Crystal	Symmetry	System	Method	Remark	Computed band gap [eV]	expt.
Sn2TiSe4Te2	C2/m	at 1.5 GPa	PBEsol+DMFT	-	0.00	-
AcSBr	P4/nmm	+1.2% uniaxial strain along [001]	HSE06	-	4.16	-
NiAs-type AlAs	P63/mmc	-1% uniaxial strain along [0001]	HSE06	-	0.00	unstrained AlAs (F-43m): band gap 2.16 eV (approximate)
zinc cyanamide (ZnCN2)	R-3m, No. 166	-	HISS	-	3.99	ZnCN2 (I-42d): band gap 4.32 eV (indirect gap)
ZrNb2Pt	P42/mmc	-	LDA	-	0.00	-
Ca2SeTe	P4/mmm	-	LDA+SOC	-	1.35	-
yttrium scandium silicide YScSi	P4/nmm, No. 129	-	HSEsol	-	0.00	-
YScInAl intermetallic	P4mm, No. 99	-	HSE06	-	0.00	-
gold silicide Au3Si	Pmmm, No. 47	-	HSE06	-	0.00	-
calcium tin chloride CaSnCl4	C2/m, No. 12	-	HSE06	-	3.84	-
zirconium tantalum titanium boride ZrTa2TiB4	Pmm2, No. 25	-	rev-vdW-DF2	-	0.00	-
aluminum gallium vanadium oxide AlGaV2O8	C2/m, No. 12	-	HSE12	-	5.25	-
SrInGeH	P3m1, No. 156	-	WC	-	0.50	-
AlBN2	Pmc21, No. 26	+1% biaxial strain in the (001) plane	r2SCAN	-	4.66	-
lanthanum iron aluminum oxide La2FeAlO6	I4/m, No. 87	+1.5% biaxial strain in the (001) plane	HSE06	not the ground state; doubtful: two programs disagree under PBEsol	3.50	-
Ti3WC3N	R3m, No. 160	-	HSE06	-	0.00	-
titanium niobium carbide TiNbC2	Pmm2, No. 25	-	HSE06	-	0.00	-
Na2MgHgF6	R3	-1% uniaxial strain along [1-100]	evGW0@r²SCAN	-	7.10	-
strontium phosphide SrP3	C2/m, No. 12	-	HSE06	-	1.16	-
barium beryllium nitride BaBe2N2	I4/mcm, No. 140	-	HSE06	-	2.33	-
hafnium tantalum tungsten carbide Hf2TaWC4	Cmmm, No. 65	-	HSE12s+SOC	-	0.00	-
magnesium cadmium zinc sulfide Mg2CdZnS4	P-4m2, No. 115	-	DSH	-	4.24	-
Fe2Mn3Ni intermetallic	C2/m, No. 12	on the lattice of Fe2Pd3Ni	rVV10	-	0.00	-
Mg2La2Pd intermetallic	I4/mmm, No. 139	-1.5% biaxial strain in the (001) plane	HSE06	-	0.00	-
AgTlGeBr6	P312, No. 149	-	PBEsol	-	0.24	-
Ru2PtNi intermetallic	Pmm2, No. 25	-	HSE06	-	0.00	-
MgZn3S4	P-43m	-3% biaxial strain in the (001) plane	GW (G₀W₀@r²SCAN)	-	3.94	Zn0.75Mg0.25S (alloy, P63mc): band gap 3.95 eV (film, 300 K, optical transmission)
calcium zinc phosphide CaZn2P2	P-3m1, No. 164	+1.5% uniaxial strain along [11-20]	HSE06	-	1.34	-
cesium astatide (CsAt)	Pm-3m, No. 221	-	PBEsol	-	2.87	-
ScTaN2O	Pmc21, No. 26	-	AM05	-	1.26	-
NaLi2Zr3Rh3Sn3	Imm2, No. 44	-	AK13	-	1.38	-
InGa2AlSb4	Amm2	-	HSE06	-	0.72	-